First-principles data

MgI2 in R-3m, +1.5% biaxial strain in the (0001) plane by PBEsol+D3(BJ) → volume 32 Å³/atom; vs expt.: unstrained MgI2 (P-3m1): volume 34.18 Å³/atom (150 K, diffraction)
WO3 in No. 113, biaxial ε∥ = +2.4%, (001) plane by PET-OMAD-S (machine-learned potential) → volume 14 Å³/atom; vs expt.: unstrained WO3 (P21/c): volume 13.24 Å³/atom (diffraction)
α-MoSi2 in I4/mmm by SCAN → volume 13 Å³/atom; vs expt.: volume 13.42 Å³/atom (diffraction)
Sn4GeS3Te2 in No. 160, biaxial ε∥ = +0.5%, (0001) plane by PET-OMAD-S (machine-learned potential) → volume 25 Å³/atom
GaInO3 in No. 148, biaxial ε∥ = -2%, (0001) plane by PBE → volume 11 Å³/atom; vs expt.: unstrained GaInO3 (P63/mmc): volume 11.42 Å³/atom (diffraction)
HfN in No. 194 by LDA → volume 12 Å³/atom; vs expt.: HfN (Fm-3m): volume 11.53 Å³/atom (diffraction)
MgSnCd2O4 in No. 99, 5 GPa by PET-MAD-S 1.6 (machine-learned potential) → volume 13 Å³/atom
Fe2O3 in No. 167 by PBEsol → volume 9 Å³/atom; vs expt.: volume 10.06 Å³/atom (diffraction)
Ga4Ti5 in No. 193, biaxial ε∥ = -2.4%, (0001) plane by PET-MAD-S 1.6 (machine-learned potential) → volume 15 Å³/atom; vs expt.: unstrained Ga4Ti5 (P63/mcm): volume 16.21 Å³/atom (diffraction)
NiFe7 in No. 229 by CHGNet 0.3.0 (machine-learned potential) → volume 12 Å³/atom
SnGeSe2 in Pmc21, +0.5% biaxial strain in the (001) plane by rev-vdW-DF2 → volume 26 Å³/atom
Al2In2P3As in No. 160, biaxial ε∥ = -3.6%, (0001) plane by PBE → volume 23 Å³/atom
Pb3Si5Ge8 in Pmm2 by PBE → volume 26 Å³/atom
Ge3Si3N8 in P31c, +3% biaxial strain in the (0001) plane by PBEsol → volume 12 Å³/atom
AlGa2PAs2 in No. 156, biaxial ε∥ = +1.5%, (11-20) plane by GFN1-xTB (tight binding) → volume 23 Å³/atom
Ge2SiC in No. 156 by r²SCAN → volume 18 Å³/atom
SnSb7 in No. 160, uniaxial [11-20] strain of +1% by SevenNet-0 (machine-learned potential) → volume 32 Å³/atom
PbSi3 in No. 164 by PBEsol → volume 24 Å³/atom
TiZr2HfN4 in No. 74, ordering with Imma symmetry, 62% of pairs unlike by PBE → volume 11 Å³/atom
Co2PdFe in P21/m, -2.25% biaxial strain in the (001) plane by PBEsol → volume 12 Å³/atom
Ca2BaF6 in No. 164 by PBEsol → volume 15 Å³/atom
ReSnS3Se in No. 156 by PBE+D3(BJ) → volume 20 Å³/atom
MoAlC2 in No. 166, 9 GPa by PBE → volume 10 Å³/atom
SnBaF4 in No. 166 by PBE → volume 19 Å³/atom
ZnMnO2 in No. 156, uniaxial [1-100] strain of -0.8% by PBEsol (remark: not the ground state) → volume 12 Å³/atom
In4PAsSb2 in No. 5 by LDA → volume 30 Å³/atom
VWS4 in No. 187, biaxial ε∥ = -0.5%, (0001) plane by PBE+D3(BJ) → volume 17 Å³/atom
rhombohedral perovskite RbGeI3, biaxial ε∥ = -1.5%, (10-10) plane by vdW-DF-cx → volume 40 Å³/atom; vs expt.: unstrained RbGeI3 (Pm-3m): volume 43.07 Å³/atom (diffraction)
Nb2TaC3 in No. 71 by PBE → volume 11 Å³/atom
AlAuAg2 in No. 156, 2.5 GPa by r²SCAN → volume 17 Å³/atom
A15 V3Si in No. 223 by PBE → volume 13 Å³/atom; vs expt.: volume 13.03 Å³/atom (diffraction)
FeCo2PdNi4 in P-4m2 by EAM (force field) → volume 12 Å³/atom